DFT results

Task: estimate the HSE06 result for cubic ordered Ge$_{0.125}$Si$_{0.875}$ in P$\bar{4}$3m, cubic (biaxial ε$_∥$ = -3.6%, (001) plane).
Answer: theoretical band gap 0.79 eV

Task: estimate the PBE result for CsRbH2 in R-3m.
Answer: theoretical band gap 2.45 eV

Q: What does HSE06@PBE give for rhombohedral Al1 B1 N2 in R3m, rhombohedral?
A: The theoretical band gap is 4.49 eV.

Q: What does PBEsol give for Sn3GeO8 in P2 (+1% uniaxial strain along [010])?
A: The theoretical band gap is 1.21 eV.

Task: estimate the PBE result for Be3Cu in C2/m (-3% biaxial strain in the (010) plane).
Answer: theoretical band gap 0.00 eV

Q: What does r²SCAN give for orthorhombic ordered Mg$_{0.5}$Zn$_{0.5}$O in Pmn2$_1$, orthorhombic?
A: The theoretical band gap is 2.29 eV.
Experimentally, Mg0.5Zn0.5O (alloy) has a band gap of 4.5 eV (film).

Task: estimate the HSEsol result for trigonal ordered Ga$_{0.75}$Al$_{0.25}$As in P3m1, trigonal (-0.75% uniaxial strain parallel to [0001]).
Answer: theoretical band gap 1.37 eV
Measurements on Ga0.75Al0.25As (alloy, F-43m) find a band gap of 1.81 eV (film, 300 K, direct, reflectivity).

Q: What does AM05 give for tetragonal Al3 Au1 La1 in I4mm, tetragonal?
A: The theoretical band gap is 0.00 eV.
Measurements on Al3 Au1 La1 (I4mm) find a band gap of 0 eV (a metal, no gap).

Task: estimate the PBE result for orthorhombic Hf2 Ir1 Nb1 O8 in Cmm2, orthorhombic (+2.4% strain along the [100] axis, no transverse cell relaxation).
Answer: theoretical band gap 0.43 eV

Task: estimate the PBEsol result for tetragonal Ba1 Hf3 O9 Sr2 in P4/mmm, tetragonal.
Answer: theoretical band gap 3.62 eV

Q: What does GW (G0W0@PBE) give for trigonal lanthanum yttrium oxide in P3m1, trigonal (-0.75% uniaxial strain parallel to [0001])?
A: The theoretical band gap is 5.66 eV.

Task: estimate the HSE06@PBE result for hexagonal B4 N3 P1 in P$\bar{6}$m2, hexagonal.
Answer: theoretical band gap 0.38 eV

Task: estimate the PBEsol result for trigonal Mo4 S1 Se4 Te3 in P3m1, trigonal (biaxial ε$_∥$ = +3%, (0001) plane).
Answer: theoretical band gap 0.00 eV

Task: estimate the PBE result for rhombohedral Cd1 Pb1 S1 Se1 in R3m, rhombohedral (-1% uniaxial strain parallel to [0001]).
Answer: theoretical band gap 0.64 eV

Q: What does PBE give for orthorhombic Hf7 Sr1 in Pmm2, orthorhombic ((001) biaxial strain, ε$_∥$ = +2.25%, ε$_⊥$ = 0)?
A: The theoretical band gap is 0.00 eV.

Task: estimate the PBEsol result for SiGeO4 in Cmmm.
Answer: theoretical band gap 2.55 eV